According to LC-ωPBE, Al5As3O3 (Pmm2) has a calculated smallest valence-to-conduction band gap at the same k-point of 5.272 eV.
According to r²SCAN, SrBiSbSnO6 (R3) has a largest normal-mode wavenumber at the simulation cell's Brillouin-zone center of 649.0 cm-1.
According to LAK, delafossite silver aluminum oxide (R-3m) ((0001) plane strained biaxially by +1%) has a V/N of 11.6 A^3/atom. In experiments on unstrained AgAlO2 (P63/mmc), the volume is 11.09 Å³/atom (diffraction).
At the TASK level, GaAl5Sb6 (P3m1) shows a calculated bandgap of 1.43 eV.
At the LDA level, Fe2Mn2Al (R-3m) shows a DOS near E_F (about ±0.2 eV) of 1.649 states/eV per atom, a spin polarization near the Fermi level of 17.88 % and a maximum spin magnetic moment on a single atom of 2.271 μB.
According to HSE06, MnSiAl (P42/mmc) (remark: doubtful) has a formation energy of 0.12 eV/atom.
According to SevenNet-0 (machine-learned potential), Ta4CN (C2/m) has a bulk modulus of 252 GPa.
At the r²SCAN level, Fr2KInH2F4 (I4/mmm) shows an electron effective mass m* of 0.78 m0.
At the HSE06 level, Ta2MoNi (P4/mmm) shows a C13 of 137.0 GPa, a C33 of 383.2 GPa, a C44 of 50.30 GPa, a ν_H of 0.362, a polycrystalline longitudinal sound velocity of 4.819 km/s and a polycrystalline transverse sound velocity of 2.243 km/s.
At the HSE06 level, MgZnSi2Sb3P (P1) (uniaxial strain ε = +1.6% along [001]) shows a calculated smallest valence-to-conduction band gap at the same k-point of 1.378 eV, an energy difference ΔE with respect to the unstrained lattice of 1.789 meV/atom and a uniaxial stress σ (positive in tension) of 1.370 GPa.
At the PBEsol level, Mg2Sc2Au2AgZn (P-4m2) shows a C33 of 119.5 GPa, a C44 of 60.63 GPa, a ν_H of 0.322, a polycrystalline longitudinal sound velocity of 4.189 km/s, a polycrystalline transverse sound velocity of 2.146 km/s and an elastic-constant Debye temperature T_D of 273.9 K.
At the PBEsol level, delta-AuSn ((0001) plane strained biaxially by -2.4%) (remark: without LO-TO splitting) shows a maximum zone-center phonon frequency (no LO-TO splitting) of 150 cm-1.
At the PET-OMAD-S+D3(BJ) (machine-learned potential) level, Cs2RbIrH6 (Fm-3m) shows a G_H of 15.81 GPa, an isotropic Young's modulus in the Voigt–Reuss–Hill (VRH) scheme of 39.94 GPa, a C11 of 49.61 GPa, a C12 of 17.32 GPa, a C44 of 15.60 GPa and a ν_H of 0.263.
At the rev-vdW-DF2 level, SnSeTe (P-3m1) shows a V/N of 29.0 A^3/atom.
At the PBEsol level, antifluorite potassium telluride (under uniaxial strain of +4.5% in the [001] direction, other dimensions fixed) shows an energy difference ΔE with respect to the unstrained lattice of 6.402 meV/atom and a uniaxial stress σ (positive in tension) of 1.032 GPa.
According to r²SCAN, ordered Ge0.6Si0.4 (R-3m) ((0001) in-plane biaxial strain of +4.5%, no out-of-plane cell relaxation) (remark: without LO-TO splitting) has a maximum zone-center phonon frequency (no LO-TO splitting) of 423 cm-1.
According to MACE-MPA-0 (machine-learned potential), CaB2TiO6 (R-3c) (remark: without LO-TO splitting) has a maximum zone-center phonon frequency (no LO-TO splitting) of 1167 cm-1.
At the PBEsol level, K2HgSiSe4 (I-42m) (-1.2% uniaxial strain along [001]) shows a calculated smallest valence-to-conduction band gap at the same k-point of 1.947 eV.
At the HSE06 level, BaMgPH (P63mc) shows a V/N of 23.0 A^3/atom.
At the PBEsol level, Fr2NaAlF6 (Fm-3m) shows a formation energy of -3.13 eV/atom.
According to r2SCAN+SOC, full-Heusler MnCo2Si has a DOS near E_F (about ±0.2 eV) of 0.279 states/eV per atom, a maximum spin magnetic moment on a single atom of 3.167 μB and a largest orbital moment magnitude on any atom of 0.020 μB. When it is measured, the ordered moment is 3.57 μB (Heusler, for Mn).
According to r²SCAN, LaAu2AgGa2 (P-3m1) has a V/N of 20.6 A^3/atom.
According to PBEsol, KLiMg2As2 (P4mm) (remark: without LO-TO splitting) has a maximum zone-center phonon frequency (no LO-TO splitting) of 317 cm-1.
According to PET-OMAD-S (machine-learned potential), tungsten triselenide (Pm-3m) ((001) plane strained biaxially by +2.4%) has an energy difference ΔE with respect to the unstrained lattice of 19.91 meV/atom and an avg. in-plane stress (+ = tension) of 4.253 GPa.
At the PBEsol level, V6NbMo (Amm2) shows an elastic-constant Debye temperature T_D of 320.1 K.
At the PBEsol level, PbSi5 (C2/m) ((001) plane strained biaxially by -1.2%) shows a V/N of 22.4 A^3/atom.
According to PBEsol, AlB2-type vanadium diboride has an electrical resistivity at 300 K of 7.4 μΩ-cm. Experimentally, it has a resistivity of 13 μΩ cm.
At the r²SCAN level, Sc2LuAlO6 (R-3) shows a formation energy of -3.59 eV/atom.
At the PBEsol level, CaMgPd2Si2 (P-3m1) shows a C33 of 107.6 GPa, a C44 of 31.09 GPa, a free-carrier plasma energy averaged over all directions of 5.674 eV, an intraband plasma frequency ω_p (E ∥ ab) of 6.656 eV, a free-carrier plasma energy in the c direction of 2.826 eV and an orientationally averaged ρλ figure of merit of 11.50 10⁻¹⁶ Ω m².
According to rMGGAC, ordered CdS0.5Se0.5 (Pmm2) has a calculated bandgap of 1.92 eV.
According to r²SCAN, CaMgAgLa (F-43m) has a C44 of 22.61 GPa, a ν_H of 0.295, a polycrystalline longitudinal sound velocity of 3.708 km/s, a polycrystalline transverse sound velocity of 2.000 km/s and an elastic-constant Debye temperature T_D of 217.4 K.
According to r2SCANh, stannite copper zinc tin sulfide (uniaxial strain ε = +0.75% along [100]) has a calculated smallest valence-to-conduction band gap at the same k-point of 1.051 eV, an energy difference ΔE with respect to the unstrained lattice of 0.184 meV/atom and a uniaxial stress σ (positive in tension) of 0.401 GPa.